First-principles data

tetragonal CrZrTiN3 in I4mm, no. 107; SevenNet-0 (machine-learned potential); bulk modulus B_0: 263 GPa
B2 RuAl in Pm-3m, no. 221; DFT-PBEsol; bulk modulus B_0: 220 GPa [expt.: bulk modulus = 208 GPa]
tetragonal SnPbBa2O6 in P4/mmm, no. 123; MACE-MPA-0 (machine-learned potential); bulk modulus B_0: 117 GPa
tetragonal ordered Hf0.5Zr0.5O2 in I-4m2, no. 119; DFT-PBE; bulk modulus B_0: 181 GPa
monoclinic Si4CSn3 in Pm, no. 6; MACE-MPA-0 (machine-learned potential); bulk modulus B_0: 73 GPa
fcc Cu; DFT (r2SCAN); bulk modulus B_0: 163 GPa [expt.: bulk modulus = 140 GPa (cold-drawn)]
orthorhombic SnZnMgSe4 in Aem2, no. 39; PET-OMAD-S+D3(BJ) (machine-learned potential); bulk modulus B_0: 34 GPa
CdCl2 in Pnnm, on the lattice of CaCl2; PET-OMAD-S (machine-learned potential); bulk modulus B_0: 16 GPa
monoclinic Sn2Ni2CuAg3 in Pm, no. 6; PET-OMat-S (machine-learned potential); bulk modulus B_0: 101 GPa
tetragonal Ga2InAs3 in I-4m2, no. 119; DFT (LDA); bulk modulus B_0: 66 GPa
tetragonal Al2CoCu in P4/mmm, no. 123; PET-OMat-S (machine-learned potential); bulk modulus B_0: 140 GPa
tetragonal ordered Sn0.1Si0.9 in I-4m2, no. 119; SevenNet-l3i5 (machine-learned potential); bulk modulus B_0: 79 GPa
α-Sn in Fd-3m, no. 227; PBE+D3(BJ); bulk modulus B_0: 37 GPa [expt.: bulk modulus = 43 GPa (diamond cubic (alpha))]
cubic ordered ZnSe0.75S0.25 in Pm-3m, no. 221; MACE-MPA-0 (machine-learned potential); bulk modulus B_0: 73 GPa
zincblende HfC; DFT-PBEsol; bulk modulus B_0: 167 GPa [expt.: HfC (Fm-3m): bulk modulus = 242 GPa (room-temperature experiment of Brown et al. 1966)]
alpha-CsCl; DFT-PBEsol; bulk modulus B_0: 19 GPa [expt.: bulk modulus = 18.2 GPa (CsCl type, 300 K, adiabatic)]
PtCuAl2 in P2/m; MACE-MPA-0 (machine-learned potential); bulk modulus B_0: 150 GPa
tetragonal AlGaScN3 in I4mm, no. 107; DFT-PBE; bulk modulus B_0: 206 GPa
L12 AuAg3 in Pm-3m, no. 221; DFT-PBE; bulk modulus B_0: 106 GPa
cubic Pd in Fm-3m, no. 225; PW91; bulk modulus B_0: 170 GPa [expt.: bulk modulus = 180.8 GPa (298 K, isothermal)]
CdSnAl4O8 in C2/m; SevenNet-l3i5 (machine-learned potential); bulk modulus B_0: 167 GPa
trigonal ordered Ga0.5Al0.5As0.5Sb0.5 in P3m1, no. 156; PET-OMAD-S (machine-learned potential); bulk modulus B_0: 54 GPa
rhombohedral Fe3NiO6 in R3, no. 146; CHGNet 0.3.0 (machine-learned potential); bulk modulus B_0: 108 GPa
orthorhombic FeAs2 in Pnnm, no. 58; DFT (LDA); bulk modulus B_0: 169 GPa
tetragonal Co2RuNb in P4/mmm, no. 123; PET-OMat-S (machine-learned potential); bulk modulus B_0: 224 GPa
tetragonal ordered In0.5Al0.5As in P-4m2, no. 115, on the lattice of InAlP2; PET-OMat-S (machine-learned potential); bulk modulus B_0: 96 GPa
rhombohedral SnMgN2 in R3m, no. 160; AM05; bulk modulus B_0: 113 GPa
cubic TiC; DFT-PBEsol; bulk modulus B_0: 267 GPa [expt.: bulk modulus = 242 GPa (NaCl structure, from elastic constants)]
tetragonal Cu2AgNi in P4mm, no. 99; SevenNet-0 (machine-learned potential); bulk modulus B_0: 138 GPa
trigonal ordered Sn0.5Si0.5C in P3m1, no. 156; PET-MAD-S 1.6 (machine-learned potential); bulk modulus B_0: 174 GPa
orthorhombic ordered In0.25Al0.75Sb0.5As0.5 in Amm2, no. 38; PBE+D4; bulk modulus B_0: 58 GPa
trigonal ordered ZnSe0.5Te0.5 in P3m1, no. 156; DFT (LDA); bulk modulus B_0: 62 GPa